DFT results

Task: estimate the r²SCAN+U+rVV10 result for rhombohedral Rb7Mn2I11 [No. 146].
Answer: formation energy -1.42 eV/atom

Task: estimate the r²SCAN+rVV10 result for trigonal Rh2Al2Bi [No. 156].
Answer: density 8.90 g/cm³, energy above competing phases 39 meV/atom, cohesive energy 5.22 eV/atom and states at Fermi level 0.26 per eV per atom

Q: What does r²SCAN+rVV10 give for CuCoIn2Se5 [P-3] (remark: the magnetic order is undecided)?
A: The magnetic moment is 0.01 μB/atom.

Task: estimate the r²SCAN result for orthorhombic Sr5GeAs2 [No. 55].
Answer: volume 33.0 Å³/atom

Task: estimate the HSE06 result for rhombohedral Ca3CuOsO6 [No. 167].
Answer: calculated least direct gap 2.14 eV

Task: estimate the r²SCAN+rVV10 result for monoclinic MoMnSb2 [No. 8].
Answer: density 7.51 g/cm³, energy above competing phases 67 meV/atom, cohesive energy 3.82 eV/atom and states at Fermi level 0.47 per eV per atom

Task: estimate the r²SCAN+rVV10 result for rhombohedral CoSiTe3 [No. 148] (NM calculation).
Answer: calculated least direct gap 0.92 eV

Q: What does r²SCAN+U give for rhombohedral CsVF3 [No. 160]?
A: The volume is 16.3 Å³/atom.

Task: estimate the r²SCAN result for hexagonal Ca3ZrO5 [No. 194].
Answer: volume 12.8 Å³/atom

Task: estimate the r²SCAN result for the (11-2) surface of monoclinic La5Ta2O12 [No. 12].
Answer: surface energy 0.73 J/m2

Task: estimate the r²SCAN result for tetragonal Ni2PdCu [No. 123].
Answer: calculated band gap 0.00 eV

Task: estimate the r²SCAN+rVV10 result for MgTeO3 [R-3].
Answer: volume 14.6 Å³/atom

Q: What does r²SCAN+rVV10 give for monoclinic RuTa2O7 [No. 8]?
A: The largest atomic moment is 1.03 μB, the magnetisation is 0.00 T and the size of the spin polarisation at Fermi level is 0.00 %.

Task: estimate the r²SCAN+rVV10 result for monoclinic GaSnNO4 [No. 7].
Answer: volume 12.1 Å³/atom

Q: What does r²SCAN+U give for orthorhombic La9Ni5O19 [No. 42]?
A: The magnetic moment is 0.00 μB/atom.

Q: What does r²SCAN give for rhombohedral PdGaAl [No. 166]?
A: The density is 6.56 g/cm³, the energy above competing phases is 78 meV/atom, the cohesive energy is 4.05 eV/atom and the states at Fermi level is 0.36 per eV per atom.

Task: estimate the the RPA on formation and cohesion (on r²SCAN's orbitals) result for rhombohedral perovskite barium cerate.
Answer: formation energy by the RPA -3.40 eV per atom
As measured, BaCeO3 (Pnma) has a formation enthalpy of -1690 kJ/mol (298.15 K, solution calorimetry in HCl + KI).

Q: What does r²SCAN+U give for LaMnF6 [P-1] (remark: the magnetic order is undecided)?
A: The magnetic moment is 0.50 μB/atom.

Task: estimate the r²SCAN+U result for tetragonal LiMn2FeO4 [No. 121].
Answer: formation energy -1.95 eV/atom

Task: estimate the r²SCAN result for tetragonal MoIrAl3 [No. 107] (remark: the magnetic order is undecided).
Answer: largest atomic moment 1.05 μB, magnetisation 0.24 T, size of the spin polarisation at Fermi level 37 % and lead of parallel spins over the best other order 1 meV per magnetic atom

Task: estimate the r²SCAN+U+rVV10 result for monoclinic CrRuSbO7 [No. 7].
Answer: formation energy -1.53 eV/atom

Q: What does r²SCAN give for orthorhombic SrAu5Al2As [No. 31]?
A: The density is 11.22 g/cm³, the energy above competing phases is 65 meV/atom, the cohesive energy is 3.72 eV/atom and the states at Fermi level is 0.19 per eV per atom.

Q: What does r²SCAN give for the (211) surface of tetragonal VW4Si3 [No. 140]?
A: The surface energy is 2.54 J/m2.

Task: estimate the r²SCAN result for Cu5O4F [P1].
Answer: density 6.05 g/cm³ and energy above competing phases 31 meV/atom

Q: What does r²SCAN+U give for SrLuCuFeO5 [P4mm]?
A: The magnetic moment is 0.00 μB/atom.

Q: What does r²SCAN+U give for orthorhombic Ca2Cu3Mn3Tc8O24 [No. 47]?
A: The formation energy is -1.84 eV/atom.

Task: estimate the r²SCAN result for orthorhombic ScVO3 [No. 62].
Answer: bulk modulus 202 GPa

Q: What does r²SCAN give for monoclinic Nd2Tb4O8(O2) [No. 14] (remark: 4f moments left out)?
A: The magnetic moment is 0.00 μB/atom.

Task: estimate the r²SCAN result for the (210) surface of zinc-blende lithium bromide.
Answer: surface energy 0.30 J/m2

Q: What does HSE06 give for monoclinic SrCd2Te2O7 [No. 5]?
A: The calculated band gap is 3.94 eV.

Q: What does r²SCAN give for orthorhombic YRuVO6 [No. 53]?
A: The magnetic moment is 0.00 μB/atom.

Q: What does r²SCAN+rVV10 give for triclinic AlCO4 [No. 2]?
A: The formation energy is -2.06 eV/atom.